Simulation summary

Pb3S2Se [Immm] by GGA-PBEsol => volume 26.6 Å³/atom
Sc₅SiSe₂S₂ [C2/m, monoclinic] by GGA-PBEsol => volume 18.6 Å³/atom
HfBi₂SrO₆ [R3, rhombohedral] by r²SCAN => volume 15.6 Å³/atom
Cd₅SSeTe₃ [Cm, monoclinic] by HSE => volume 31.8 Å³/atom
Mn₆BSiGe [P6̄, hexagonal] by SOGGA => volume 10.7 Å³/atom
PtCo₂ [I4/mmm, tetragonal] by GGA-PBEsol => volume 12.1 Å³/atom
HgCd₃O₄ [Pmn2₁, orthorhombic] by r2SCAN+D3(BJ)-ATM => volume 16.4 Å³/atom
SiGe₃C₆ [Cm, monoclinic] by r²SCAN => volume 10.5 Å³/atom
barium digermanide [P6/mmm, hexagonal] by GGA-PBEsol => volume 27.2 Å³/atom [expt.: BaGe2 (I41/amd): volume = 27.93 Å³/atom (diffraction)]
Ni₆Pt₂CoCu₅ [Cm, monoclinic] by PET-OMat-S (machine-learned potential) => volume 12.0 Å³/atom
PbBi₇Ru₄ [Cm, monoclinic] by PET-MAD-S 1.6 (machine-learned potential) => volume 24.0 Å³/atom
GaAl₅Ag₁₂ [P6̄2m, hexagonal] by PET-OMat-S (machine-learned potential) => volume 17.0 Å³/atom
Mo₂TiHf₃C₄N₂ [C2, monoclinic] by GGA-PBEsol => volume 11.0 Å³/atom
Sc₂SbS [R3̄m, rhombohedral] by GGA-PBEsol => volume 20.4 Å³/atom
SnPt3S8 [P-3m1] by rVV10 => volume 20.2 Å³/atom
Na₃Ba₃SbBi₂ [P6̄2m, hexagonal] by GGA-PBEsol => volume 35.5 Å³/atom
PtSn₂S₆ [R3̄, rhombohedral] by r2SCAN+D3(BJ) => volume 21.7 Å³/atom
Li₂SiSe₃ [Cmc2₁, orthorhombic] by GGA-PBEsol => volume 22.7 Å³/atom
trilithium niobate [I4/mmm, tetragonal] by PET-OMat-S (machine-learned potential) => volume 9.2 Å³/atom [expt.: Li3NbO4 (C2/m): volume = 9.39 Å³/atom (20 K, diffraction)]
Ni₂V₄P₃ [Amm2, orthorhombic] by r²SCAN => volume 11.8 Å³/atom
Sn₂InAg₃ [Cmcm, orthorhombic] by PET-MAD-S 1.6 (machine-learned potential) => volume 22.4 Å³/atom
Ir₃CoTa₄Ge₄ [Pm, monoclinic] by GGA-PBEsol => volume 14.9 Å³/atom
Ni₅Rh₂Co₄ [P1, triclinic] by r²SCAN => volume 11.3 Å³/atom
C₂SiGe₅ [Pm, monoclinic] by GFN1-xTB (tight binding) => volume 17.8 Å³/atom
GaAlCu₂SeTe₃ [Cm, monoclinic] by GGA-PBEsol => volume 25.5 Å³/atom
Fe4SiGe3 [R3] by r²SCAN => volume 12.3 Å³/atom
Co8In [I4/mmm] by r²SCAN => volume 11.8 Å³/atom
ZnCdMgTe₃ [C2, monoclinic] by PET-OMat-S (machine-learned potential) => volume 33.4 Å³/atom
Y₅LaSb₃As₃ [Cm, monoclinic] by PET-OMAD-S (machine-learned potential) => volume 27.0 Å³/atom
Y₄Si₃Ge₃ [Cm, monoclinic] by PET-OMAD-S (machine-learned potential) => volume 20.4 Å³/atom
AlSrSiH [P3m1, trigonal] by MACE-MPA-0 (machine-learned potential) => volume 18.9 Å³/atom
Co₃Si₂Ge [P3̄m1, trigonal] by PET-OMat-S (machine-learned potential) => volume 11.4 Å³/atom